Calculations on TaNbSb2 in Pc with PBEsol yield a mean distance from the Sb site to its 6 nearest neighbours of 2.782 Å.

With LDA, we obtain for Ru$_{5}$Si$_{3}$ in #55 (uniaxial strain ε = +2.4% along [001]) a lattice constant a of 5.132 Å, a lattice constant b of 9.667 Å, a lattice constant c of 4.091 Å, a density of 9.648 g/cm³, a mean distance to the nearest neighbour of 2.414 Å and a shortest distance from Si to its first shell of neighbours of 2.348 Å.

Calculations on LaFeSi in #129 (uniaxial strain ε = -4.5% along [001]) with r²SCAN yield a volume of 19.4 Å³/atom.

With r²SCAN, we obtain for HgZnS2 in P3m1 a calculated smallest direct gap of 0.254 eV.

With PBE+D4, we obtain for As$_{8}$Te$_{9}$ in #166 (-1.5% (0001) biaxial strain) a calculated band gap of 0.00 eV.

With HSE06, we obtain for Na2AgBi3S6 in C2/m (+1% biaxial strain in the (001) plane) (remark: doubtful: the step to a band edge, which was taken from another method's bands, may not hold here) a calculated band gap of 1.59 eV.

Calculations on ScGe$_{2}$SbTe$_{5}$ in #156 (-1.2% (0001) biaxial strain) with GW (G0W0 from PBE) yield a calculated band gap of 0.57 eV.

With SevenNet-0 (machine-learned potential), we obtain for ordered InP$_{0.2}$As$_{0.8}$ in #82 (-1% (001) biaxial strain) a volume of 28.6 Å³/atom.

In the lab, unstrained SiC (27-layer polytype, R3m) shows a volume of 10.34 Å³/atom (diffraction). With Tersoff (force field), we obtain for 27R-silicon carbide in #160 (uniaxial strain ε = +3.6% along [1$\bar{1}$00]) a volume of 10.4 Å³/atom.

Measurements on NiO (R-3m) find a band gap of 4.0 eV (powder, O K-edge x-ray emission and absorption). Calculations on NiO in R-3m with PBE yield a calculated band gap of 0.93 eV.

With PBE, we obtain for InGaS$_{3}$ in #161 (sheared by +4.5% between the [11$\bar{2}$0] and [1$\bar{1}$00] axes) a mean distance to the nearest neighbour of 2.420 Å, a shortest distance from Ga to its first shell of neighbours of 2.364 Å and a longest distance from Ga to its first shell of neighbours of 2.766 Å.

Calculations on ordered InGa$_{0.5}$Al$_{0.5}$O$_{3}$ in #8 with LAK (remark: doubtful: it includes the strain energy of another functional's geometry) yield a formation energy of -2.22 eV/atom.

Experiment gives AuCu3 (Pm-3m) a Debye temperature of 285 K (ordered L1_2, calorimetric). Calculations on L12 AuCu$_{3}$ with PBE yield a Poisson's ratio (Hill average) of 0.352, a longitudinal speed of sound in a polycrystal of 4.123 km/s, a transverse speed of sound in a polycrystal of 1.968 km/s and an elastic Debye temperature of 276.6 K.

Measurements on CrTe (P63/mmc) find an ordered moment of 2.45 μB (NiAs type, for Cr). With WC, we obtain for NiAs-type CrTe in P63/mmc a density of states within about 0.2 eV of the Fermi level of 0.734 states/eV per atom, a mean Fermi velocity of 3.635 10⁵ m/s, a spin polarisation near the Fermi level of 41.66 % and a largest spin moment on one atom of 3.156 μB.

With revPBE+D3(BJ), we obtain for AuTeI in #14 (+1.5% (010) biaxial strain) (remark: doubtful: it includes the strain energy of another functional's geometry) an energy relative to the unstrained cell of 3.267 meV/atom.

With r²SCAN, we obtain for TaMo$_{2}$ in #139 a density of states within about 0.2 eV of the Fermi level of 0.406 states/eV per atom and a mean Fermi velocity of 7.988 10⁵ m/s.

Calculations on Ni$_{6}$Ag$_{2}$BiSb in #25 with SCAN yield a density of states within about 0.2 eV of the Fermi level of 0.724 states/eV per atom.

With GLLB-SC, we obtain for ordered Zn$_{0.75}$Hg$_{0.25}$S$_{0.5}$Se$_{0.5}$ in #8 a hole mass (harmonic mean over directions) of 0.391 m_e.

In the lab, unstrained CoAl (Pm-3m) shows a band gap of 0 eV (metallic, no gap). With LDA (VWN), we obtain for cobalt aluminide in #166 (-2% (0001) biaxial strain) a calculated band gap of 0.00 eV.

Calculations on HfWO$_{5}$ in #107 (in the TiWO$_{5}$ lattice) with PBE yield a mean distance to the nearest neighbour of 1.829 Å and a mean distance from the Hf site to its 5 nearest neighbours of 1.943 Å.

In experiments on GaP (zincblende, F-43m), the formation enthalpy is -100.2 kJ/mol (298 K). Calculations on gallium phosphide in #194 with PBEsol yield a formation energy of -0.02 eV/atom.

Calculations on Cu$_{3}$In$_{2}$AlO$_{6}$ in #12 with SevenNet-0 (machine-learned potential) yield a formation energy of -1.46 eV/atom.

Calculations on Hf4BNS2 in #164 with r²SCAN (remark: doubtful) yield a density of states within about 0.2 eV of the Fermi level of 0.115 states/eV per atom.

As measured, unstrained Cu2ZnSnSe4 (I-42m) has a = 5.688, c = 11.401 Å (powder XRD). As measured, unstrained Cu2ZnSnSe4 (stannite, I-42m) has a density of 5.67 g/cm³ (298 K). Calculations on stannite CZTSe (uniaxial strain ε = +1.6% along [100]) with r²SCAN yield a lattice constant c of 11.36 Å, a density of 5.610 g/cm³, a mean distance to the nearest neighbour of 2.441 Å, a shortest distance from Se to its first shell of neighbours of 2.410 Å, a longest distance from Se to its first shell of neighbours of 2.589 Å and a mean transverse strain of -0.604 %.

Experimentally, AlN (F-43m) has a smallest direct gap of 5.93 eV (film, spectroscopic ellipsometry). With PBEsol+D3(BJ), we obtain for B1 aluminum nitride (P = 10 GPa) a calculated smallest direct gap of 6.470 eV.

Calculations on ordered In$_{0.8}$Ga$_{0.2}$P$_{0.2}$As$_{0.8}$ in #107 with LDA yield a formation energy of -0.05 eV/atom.

With PBEsol, we obtain for Sr3Zr2TiO9 in Cmmm (+2.25% shear strain between [010] and [100]) a hole mass (harmonic mean over directions) of 1.395 m_e, an energy relative to the unstrained cell of 1.929 meV/atom and a shear stress of 2.242 GPa.

Calculations on Sc2InN3 in P-3m1 with PBE yield a mean electron effective mass of 0.52 m_e.

With EAM (force field), we obtain for D022 tantalum trialuminide in #139 (remark: without LO-TO splitting) a highest zone-center phonon frequency of 277 cm-1.

When NiF2 (P42/mnm) is measured, the band gap is 9.0 eV. Calculations on rutile-type nickel fluoride with r²SCAN (remark: not the ground state) yield a calculated band gap of 2.84 eV.

In experiments on MgZnO2 (alloy, P63mc), the band gap is 4.5 eV (film). With HSE06@PBE, we obtain for MgZnO2 in Pmma (-1% biaxial strain in the (100) plane) a calculated band gap of 3.38 eV.

With PBEsol, we obtain for L12 yttrium trialuminide a volume of 18.8 Å³/atom.